Q: What does r2SCAN give for kesterite copper zinc germanium selenide?
A: The calculated band gap Eg is 0.31 eV.
In experiments on it, the band gap is 1.38 eV (powder, diffuse reflectance).

Task: estimate the r2SCAN+rVV10 result for Cl4NbO2Ta [#5].
Answer: mean atomic volume 20.0 Å³/atom

Q: What does DD-r2SCANH with spin-orbit coupling give for scheelite-type LuVO4 [I41/a]?
A: The energy by which the lowest direct gap exceeds the band gap with the DD-r2SCANH functional is 0.00 eV.

Task: estimate the derived from harmonic phonons (r2SCAN+U, with PBE+U's Born charges) result for LiMnO2 [Pmmn].
Answer: CV/V (r2SCAN+U, harmonic, T = 298 K) 3.44 MJ/(m³·K)